According to MS-PBEl, FO2PbSb (No. 11) has a theoretical minimum direct energy gap of 3.142 eV.
At the DFT (PBEsol) level, Li4N6SiSnSr3 (No. 8) shows a theoretical minimum direct energy gap of 2.216 eV.
Measurements on MgO2 (Pa-3) find an optical gap of 4.41 eV (nanostructure, UV-Vis absorption). According to RS-DDH, MgO2 (Pa-3) (-1% biaxial strain in the (001) plane) has a theoretical minimum direct energy gap of 8.352 eV.
According to r2SCAN+D3(BJ)-ATM, Cl5GaH2 (No. 1) has a theoretical minimum direct energy gap of 4.938 eV.
According to HISS, the sodium cesium niobium oxide Na2CsNbO4 (No. 121) ((001) in-plane biaxial strain of -1%) has a theoretical minimum direct energy gap of 6.284 eV, a strain energy of 1.027 meV/atom and an avg. in-plane stress (+ = tension) of -0.923 GPa.
At the HSE06 hybrid DFT level, the gallium aluminum antimonide GaAlSb2 (No. 160) (at p = 4 GPa) shows a theoretical minimum direct energy gap of 1.290 eV.
According to HSE06+D3(BJ), Sb2Se5Sn (No. 1) has a theoretical minimum direct energy gap of 1.903 eV.
At the DFT (PBEsol) level, Sc2SSe2 (Immm) shows a theoretical minimum direct energy gap of 0.873 eV.
According to r2SCAN meta-GGA, B2PSb (R3m) has a theoretical minimum direct energy gap of 1.174 eV.
Experimentally, Al0.8Ga0.2Sb (alloy, F-43m) has a band gap of 1.49 eV (300 K, cast ingot, p-type 8.6e17 to 2.8e18 cm-3, optical). At the DFT (PBEsol) level, the gallium aluminum antimonide GaAl4Sb5 (No. 119) shows a theoretical minimum direct energy gap of 0.852 eV.
According to r2SCAN meta-GGA, the lithium cadmium gallium sulfide LiCd2GaS4 (No. 121) ((001) in-plane biaxial strain of -3%) has a theoretical minimum direct energy gap of 2.439 eV.
At the HSE06 hybrid DFT level, GeLi2Te3 (No. 44) shows a theoretical minimum direct energy gap of 0.721 eV.
As measured, unstrained ZnO (P63mc) has a band gap of 3.2 eV (300 K). At the DFT-LDA level, the zinc oxide ZnO (No. 156) ((0001) in-plane biaxial strain of +1.2%) shows a theoretical minimum direct energy gap of 0.602 eV.
Experimentally, Bi2Te2Se (R-3m) has a band gap of 0.3 eV. At the DFT-LDA level, tetradymite-type Bi2Te2Se (R-3m) shows a theoretical minimum direct energy gap of 0.188 eV.
According to DFT (PBEsol), Cu4O4SSc4Se3 (No. 99) has a theoretical minimum direct energy gap of 1.328 eV.
In the lab, InSe (R3m) shows a smallest direct gap of 1.35 eV (rhombohedral). According to r2SCANh, gamma-InSe (R3m) has a theoretical minimum direct energy gap of 1.247 eV.
According to GW (G0W0@PBE), F2HNa (No. 194) has a theoretical minimum direct energy gap of 11.84 eV.
At the LDA+U level, the gold tantalum oxide AuTaO3 (No. 167) (in the AgTaO3 lattice) shows a theoretical minimum direct energy gap of 1.091 eV.
According to HSE06 hybrid DFT, the magnesium zinc oxide Mg3ZnO4 (No. 215) (at p = 8 GPa) has a theoretical minimum direct energy gap of 4.616 eV.
At the HSE06 hybrid DFT level, BrGaH (No. 71) shows a theoretical minimum direct energy gap of 2.869 eV.
At the r2SCAN+SOC level, CuFSrTe (No. 129) (under uniaxial strain of +2.4% in the [100] direction) shows a theoretical minimum direct energy gap of 1.543 eV.
When Ta2O5 (Amm2) at ambient pressure is measured, the band gap is 4.0 eV (powder, diffuse reflectance). At the DD-r2SCANH level, Ta2O5 (Cmmm) (at 9 GPa) shows a theoretical minimum direct energy gap of 5.104 eV.
At the HSE06 hybrid DFT level, chalcopyrite CdSb2Si shows a theoretical minimum direct energy gap of 0.852 eV.
In the lab, unstrained LiTaO3 (R3c) shows a smallest direct gap of 4.9 eV (298 K). At the GW (G0W0@PBEsol) level, ferroelectric LiTaO3 (R3c) (+1.6% biaxial strain in the (10-10) plane, other dimensions held) shows a theoretical minimum direct energy gap of 5.443 eV.
According to evGW@r2SCAN, As4Ga5Sb (No. 119) has a theoretical minimum direct energy gap of 1.259 eV.
According to HSE06 hybrid DFT, Bi6WO12 (R-3) (+3% shear strain between [1-100] and [11-20]) has a theoretical minimum direct energy gap of 3.647 eV.
According to r2SCAN0, 1T-HfS2 (P-3m1) (+3% shear strain between [1-100] and [11-20]) has a theoretical minimum direct energy gap of 3.638 eV.
At the HSE06 hybrid DFT level, the potassium rubidium copper phosphide KRb2Cu3P2 (No. 166) shows a theoretical minimum direct energy gap of 2.087 eV and a hole eff. mass (directional harmonic avg.) of 1.030 m0.
According to B1WC, the francium rubidium silver arsenide FrRb2Ag3As2 (No. 166) (in the FrRb2Ag3Sb2 lattice) has a theoretical minimum direct energy gap of 2.200 eV.
At the DFT (PBEsol) level, AsCaHMg (No. 129) shows a theoretical minimum direct energy gap of 1.288 eV.
In experiments on In0.5Al0.5P (zincblende random alloy, F-43m), the smallest direct gap is 2.6 eV (film, low-temperature optical absorption). According to rSCAN, the indium aluminum phosphide InAlP2 (No. 156) ((0001) in-plane biaxial strain of +3%) has a theoretical minimum direct energy gap of 1.698 eV.
At the DFT (PBEsol) level, the indium aluminum phosphide InAl6P7 (No. 44) shows a theoretical minimum direct energy gap of 1.244 eV.